## chalcopyrite NaPN2 in I-42d
DFT (PBEsol) results
static dielectric constant: 9.8

## hexagonal AuYO2 in P63/mmc, No. 194, +1.5% biaxial strain parallel to (0001)
DFT (PBE) results
static dielectric constant: 12.9

## InAlMgO4 in R3m
DFT (PBEsol) results
static dielectric constant: 8.9

## KNbO3 in P4mm, -2.4% biaxial strain in the (001) plane
DFT (r2SCAN) results
remark: doubtful: it relaxed to a cell whose proportions differ from the given one's by over 8%
static dielectric constant: 54.7
expt.: unstrained KNbO3 (perovskite, Amm2): static permittivity 700 (298 K)

## hexagonal La2O3 in P6/mmm, No. 191, +2% (0001) biaxial strain, out-of-plane dimension fixed
DFT (PBEsol) results
static dielectric constant: 26.1
expt.: unstrained La2O3 (P-3m1): static permittivity 30 (approximate)

## tetragonal Pt2RbCs3Cl12 in P-4m2, No. 115, strained +2.25% in shear between [001] and [100]
DFT (PBE) results
static dielectric constant: 6.6

## 1T-HfS2, under uniaxial strain of -1% in the [1-100] direction
PBE+D3(BJ) results
static dielectric constant: 30.3
expt.: unstrained HfS2 (CdI2 type, P-3m1): static permittivity 23.1 (in the basal plane, 298 K, infrared reflectance)

## tetragonal Al3PAs2 in I-4m2, No. 119
DFT (PBE) results
static dielectric constant: 11.2

## cubic ZrMgF6 in Fm-3m, No. 225, at 10 gigapascals
DFT (PBE) results
static dielectric constant: 5.9

## MgO in Fm-3m, -1.6% biaxial strain in the (111) plane
DFT (PBE) results
static dielectric constant: 9.9
expt.: unstrained MgO (cubic, Fm-3m): static permittivity 10

## rhombohedral Al2PAs in R3m, No. 160
DFT-LDA results
static dielectric constant: 10.9

## trigonal Al2GaB3N6 in P3m1, No. 156, strained +4.5% in shear between [11-20] and [1-100]
DFT (r2SCAN) results
static dielectric constant: 11.1

## CO2 in P3221, at 5 GPa
DFT (PBEsol) results
static dielectric constant: 8.0
expt.: CO2 (Pa-3) at ambient pressure: static permittivity 2.12 (polycrystal, 96% dense, time-domain reflectometry)

## orthorhombic CaI2 in Pnnm, No. 58, +1.6% [010] uniaxial strain, lateral dimensions fixed
DFT (PBEsol) results
static dielectric constant: 7.9

## cubic ZnSe in F-43m, No. 216, at the lattice parameters of ZnS
DFT (PBEsol) results
static dielectric constant: 8.7
expt.: unstrained ZnSe (zincblende, F-43m): static permittivity 9.2

## vacancy-ordered double perovskite TiRb2Cl6, at the lattice parameters of K2TiCl6
DFT (PBEsol) results
static dielectric constant: 7.5

## B4As3Sb in Cm, -3% biaxial strain in the (001) plane
DFT (PBEsol) results
remark: doubtful
static dielectric constant: 10.5

## vacancy-ordered double perovskite Rb2SnCl6 in Fm-3m, -3% uniaxial strain along [110]
DFT (r2SCAN) results
static dielectric constant: 6.3

## monoclinic ZrSiO4 in P2, No. 3
DFT (r2SCAN) results
static dielectric constant: 6.4
expt.: ZrSiO4 (zircon, I41/amd): static permittivity 12 (ceramic, approximate value)

## orthorhombic SnSiO4 in Cmmm, No. 65, at the lattice parameters of GeSiO4
DFT (PBE) results
static dielectric constant: 10.4

## rhombohedral AlIn3P4 in R3m, No. 160
DFT (PBEsol) results
remark: doubtful
static dielectric constant: 13.2

## α-CsCl, at 2 gigapascals
DFT (PBEsol) results
static dielectric constant: 6.8
expt.: CsCl (Pm-3m) at ambient pressure: static permittivity 7.2 (infrared reflectivity oscillator fit)

## Zn2InAl3O8 in R-3m
DFT (PBEsol) results
static dielectric constant: 10.0

## anatase HfO2 in I41/amd, No. 141
DFT (PBE) results
static dielectric constant: 13.4
expt.: HfO2 (phase not stated): static permittivity 25 (bulk value)

## HfZrTi2O8 in I-4
DFT (PBE) results
static dielectric constant: 30.3

## tetragonal HfSiO4 in I-4m2, No. 119
DFT-LDA results
static dielectric constant: 13.4
expt.: HfSiO4 (amorphous): static permittivity 11

## monoclinic ZrCl4 in P2/c, No. 13
PBE+D3(BJ) results
static dielectric constant: 6.1

## trigonal Al2ScN3 in P3m1, No. 156, +2% biaxial strain parallel to (0001)
DFT (PBEsol) results
static dielectric constant: 10.8

## tetragonal Al3GaP2Sb2 in P-4m2, No. 115
DFT (PBE) results
remark: doubtful
static dielectric constant: 13.9

## cubic ZnS
DFT (PBE) results
static dielectric constant: 9.4
expt.: static permittivity 8.3 (sphalerite, at 10^12 Hz)

## orthorhombic AlGaN2 in Pmc21, No. 26, under uniaxial strain of -2% in the [010] direction
DFT (r2SCAN) results
static dielectric constant: 8.8

## tetragonal SiO2 in I4/mcm, No. 140
PBE+D3(BJ) results
static dielectric constant: 3.9
expt.: SiO2 (amorphous, fused quartz): static permittivity 3.78 (at 1 kHz)